Computed values

Formula; Symmetry; System; experimental value; Method; Remark; Result
PtMgO2; R-3m; -; -; DFT (PBEsol); -; "density 9.338 g cm⁻³; average nearest-neighbour interatomic distance 1.946 angstrom; unit-cell parameter a 2.911 angstrom; cell length c 18.28 angstrom; average nearest-neighbor distance at the 6-coordinate Mg site 2.023 angstrom"
tin carbide; #194; -; -; DFT (PBEsol); -; "density 6.959 g cm⁻³; average nearest-neighbour interatomic distance 2.136 angstrom; unit-cell parameter a 3.700 angstrom; cell length c 5.261 angstrom; average nearest-neighbor distance at the 5-coordinate Sn site 2.334 angstrom"
In3Al3AsSb5; P3m1; -; -; DFT (LDA); -; "density 5.100 g cm⁻³; average nearest-neighbour interatomic distance 2.667 angstrom; unit-cell parameter a 4.395 angstrom; cell length c 21.59 angstrom; average nearest-neighbor distance at the 4-coordinate As site 2.616 angstrom"
CrN2Ti; #123; -; -; DFT (PBE); -; "density 5.732 g cm⁻³; average nearest-neighbour interatomic distance 2.091 angstrom; unit-cell parameter a 2.976 angstrom; cell length c 4.182 angstrom; average nearest-neighbor distance at the 6-coordinate Ti site 2.100 angstrom"
Au5Na; #191; -; -; DFT (r2SCAN); -; "density 13.59 g cm⁻³; average nearest-neighbour interatomic distance 2.863 angstrom; unit-cell parameter a 5.580 angstrom; cell length c 4.567 angstrom; average nearest-neighbor distance at the 18-coordinate Na site 3.477 angstrom"
Si4N4SO; Cm; -; -; DFT (PBE); -; "density 2.812 g cm⁻³; average nearest-neighbour interatomic distance 1.749 angstrom; unit-cell parameter a 5.505 angstrom; lattice constant b 9.526 angstrom; cell length c 4.874 angstrom; ∠(a, c) of the conventional cell 90.72 deg"
AlIrTa2; #47; -; -; DFT (PBEsol); -; "density 15.21 g cm⁻³; average nearest-neighbour interatomic distance 2.736 angstrom; unit-cell parameter a 2.846 angstrom; lattice constant b 4.046 angstrom; cell length c 5.509 angstrom; average nearest-neighbor distance at the 12-coordinate Ir site 2.815 angstrom"
CrS4Ta; #187; -; -; rev-vdW-DF2; -; "density 5.642 g cm⁻³; average nearest-neighbour interatomic distance 2.390 angstrom; unit-cell parameter a 3.192 angstrom; cell length c 12.05 angstrom; average nearest-neighbor distance at the 3-coordinate S site 2.390 angstrom"
Al2BN4Sc; #6; -; -; DFT (PBE); -; "density 3.331 g cm⁻³; average nearest-neighbour interatomic distance 1.752 angstrom; unit-cell parameter a 4.921 angstrom; lattice constant b 3.130 angstrom; cell length c 5.377 angstrom; ∠(a, c) of the conventional cell 94.06 deg"
zinc blende ZnTe; -; -4.5% uniaxial strain along [110]; unstrained ZnTe (F-43m): density = 5.72 g/cm³; DFT (PBE); -; "density 5.556 g cm⁻³; average nearest-neighbour interatomic distance 2.646 angstrom; smallest first-neighbour distance of tellurium 2.646 angstrom; distance from tellurium to the furthest atom in its first coordination sphere 2.670 angstrom; average transverse strain 1.192 %"
CaHfIrO6Sr; #82; -; -; DFT (PBEsol); -; "density 7.932 g cm⁻³; average nearest-neighbour interatomic distance 2.101 angstrom; unit-cell parameter a 5.563 angstrom; cell length c 8.042 angstrom; average nearest-neighbor distance at the 6-coordinate Ir site 1.992 angstrom"
luzonite-type In0.75Ga0.25As; #215; -; -; DFT (PBEsol); -; "density 5.530 g cm⁻³; average nearest-neighbour interatomic distance 2.539 angstrom; unit-cell parameter a 5.985 angstrom; average nearest-neighbor distance at the 4-coordinate As site 2.593 angstrom"
mercuric sulfide; #186; -; HgS (alpha, P3121): density = 8.1 g/cm³ (298 K); DFT (PBE); -; "density 7.152 g cm⁻³; average nearest-neighbour interatomic distance 2.597 angstrom; unit-cell parameter a 4.243 angstrom; cell length c 20.79 angstrom; average nearest-neighbor distance at the 4-coordinate Hg site 2.598 angstrom"
TaMoS4; Pm; -; -; PBE+D3(BJ); -; "density 6.305 g cm⁻³; average nearest-neighbour interatomic distance 2.421 angstrom; unit-cell parameter a 5.612 angstrom; lattice constant b 3.237 angstrom; cell length c 6.172 angstrom; ∠(a, c) of the conventional cell 107.9 deg"
Fe3PdPtNi; P4mm; -; -; DFT (PBEsol); not the ground state; "density 11.48 g cm⁻³; average nearest-neighbour interatomic distance 2.484 angstrom; unit-cell parameter a 3.095 angstrom; cell length c 7.964 angstrom; average nearest-neighbor distance at the 14-coordinate Pd site 2.757 angstrom"
infinite-layer SrFeO2; P4/mmm; -; a = 3.991, c = 3.475 Å (diffraction); DFT (PBE); -; "density 5.383 g cm⁻³; average nearest-neighbour interatomic distance 2.126 angstrom; unit-cell parameter a 3.911 angstrom; cell length c 3.539 angstrom; average nearest-neighbor distance at the 8-coordinate Sr site 2.637 angstrom"